{"compound": "Nb₃C₃Sb", "space_group": "#139", "method": "DFT-r2SCAN", "net magnetic moment μ [μB/atom]": 0.00}
{"compound": "In₂CrO₃", "space_group": "#2", "method": "r2SCAN+U", "net magnetic moment μ [μB/atom]": 0.00}
{"compound": "Ni₆Fe₁₀O₂₁", "space_group": "#147", "method": "r2SCAN+U", "net magnetic moment μ [μB/atom]": 0.00}
{"compound": "Cu₂₅Al₇", "space_group": "#225", "method": "DFT-r2SCAN", "net magnetic moment μ [μB/atom]": 0.00}
{"compound": "Li₂Sr₁₂Mn₄Ru₃O₂₇", "space_group": "#143", "method": "r2SCAN+U", "net magnetic moment μ [μB/atom]": 0.00}
{"compound": "BaPt2O5", "space_group": "P-3m1", "method": "DFT-r2SCAN", "net magnetic moment μ [μB/atom]": 0.00}
{"compound": "SrPt", "space_group": "#63", "method": "DFT-r2SCAN", "net magnetic moment μ [μB/atom]": 0.00}
{"compound": "Nb₃VN₄", "space_group": "#194", "method": "DFT-r2SCAN", "remark": "the magnetic order is undecided", "net magnetic moment μ [μB/atom]": 0.00}
{"compound": "ZnPtCrO₃", "space_group": "#8", "method": "r2SCAN+U", "remark": "the magnetic order is undecided", "net magnetic moment μ [μB/atom]": 0.47}
{"compound": "Cr₂ZrGeTe₆", "space_group": "#43", "method": "r2SCAN+rVV10", "net magnetic moment μ [μB/atom]": 0.60}
{"compound": "MgMn3GeSe2", "space_group": "P4/nmm", "method": "DFT-r2SCAN", "net magnetic moment μ [μB/atom]": 0.00}
{"compound": "YScF6", "space_group": "P21/m", "method": "DFT-r2SCAN", "net magnetic moment μ [μB/atom]": 0.00}
{"compound": "ordered CuTe₀.₂S₀.₈", "space_group": "#7", "method": "r2SCAN+rVV10", "net magnetic moment μ [μB/atom]": 0.00}
{"compound": "Li2NiMn3O8", "space_group": "P4332", "method": "r2SCAN+U", "net magnetic moment μ [μB/atom]": 0.50, "expt.": "saturation moment per atom = 0.4571 μB (cation-ordered cubic spinel, powder, 2 K, VSM magnetization isotherm)"}
{"compound": "Nb₅N₄", "space_group": "#139", "method": "DFT-r2SCAN", "net magnetic moment μ [μB/atom]": 0.00}
{"compound": "TiNbVIn", "space_group": "#216", "method": "DFT-r2SCAN", "net magnetic moment μ [μB/atom]": 0.25}